Computed values

formula	symmetry	theory	K_0 [GPa]	measured
bcc antimony	-	GGA-PBEsol	69	Sb (R-3m): bulk modulus = 38.3 GPa (298 K)
tetragonal Pb4 S1 Se2 Te1	#139	GGA-PBEsol	52	-
cubic antiperovskite Ca3NSb	-	GGA-PBE	58	-
monoclinic Al1 Au3 Ga2 Te6	#8	PET-MAD-S 1.6 (machine-learned potential)	49	-
orthorhombic Mo1 O8 Sn3	#65	GGA-PBEsol	188	-
rhombohedral Ba1 Bi4 Hf2 Pt4 Sr1	#160	PET-MAD-S 1.6 (machine-learned potential)	66	-
tetragonal Cd1 Cu3 Th8	#89	SevenNet-0 (machine-learned potential)	76	-
tetragonal Ag1 Pt1	#123	r²SCAN	173	-
tetragonal ordered Zr0.5Ti0.5O2	#119	rigid-ion Morse (force field)	194	Zr0.5Ti0.5O2 (columbite-type (alpha-PbO2), disordered cations, Pbcn): bulk modulus = 144 GPa (ceramic, 300 K, high-pressure x-ray diffraction)
trigonal Ga2 In1 O6 Sc1	#164	GGA-PBEsol	192	-
InAlSb2	I-42d	PBE+D3(BJ)	48	-
cubic perovskite MgRbF3	#221	GGA-PBE	65	-
Al2PSb	Cm	GGA-PBEsol	66	-
orthorhombic Mo1 Se1 Te1	#62	PET-OMat-S+D3(BJ) (machine-learned potential)	54	-
PbSnI4	R-3m	PET-OMat-S+D3(BJ) (machine-learned potential)	13	-
tetragonal Co1 Fe2 Ni1	#123	GGA-PBEsol	170	-
tetragonal Fe3 Pd2 Pt1	#123	EAM (force field)	184	-
orthorhombic Bi2 Li9 Sb1	#71	SevenNet-l3i5+D3(BJ) (machine-learned potential)	44	-
rhombohedral Al1 Ga2 In1 O6	#146	GGA-PBEsol	202	-
tetragonal O8 Rb3 Ta1	#121	MACE-MPA-0 (machine-learned potential)	37	-
Cd4Zn2Se3Te3	Cm	PET-MAD-S 1.6 (machine-learned potential)	45	-
Fe2PtPd	I4/mmm	EAM (force field)	195	-
orthorhombic Cs1 Pt3 Rb1 S4	#42	PET-OMat-S (machine-learned potential)	20	-
AgCuAl2	Cm	PET-OMAD-S (machine-learned potential)	104	-
Zn3SeTe2	P3m1	Stillinger-Weber (force field)	69	-
monoclinic Hf2 S5 Se3 Zr2	#8	PET-OMAD-S+D3(BJ) (machine-learned potential)	46	-
trigonal Hg1 Se1 Te1 Zn1	#156	PBE+D3(BJ)	53	-
tetragonal Al1 Fe1 Mo1	#107	EAM (force field)	104	-
monoclinic Ge2 Pb1 Si16 Sn1	#6	MACE-MPA-0 (machine-learned potential)	75	-
NbCoPb	F-43m	MACE-MPA-0 (machine-learned potential)	172	-
rhombohedral Pt1 Se8 Sn3	#166	PET-OMat-S (machine-learned potential)	31	-
Mg6SiGe2	Immm	GGA-PBEsol	55	-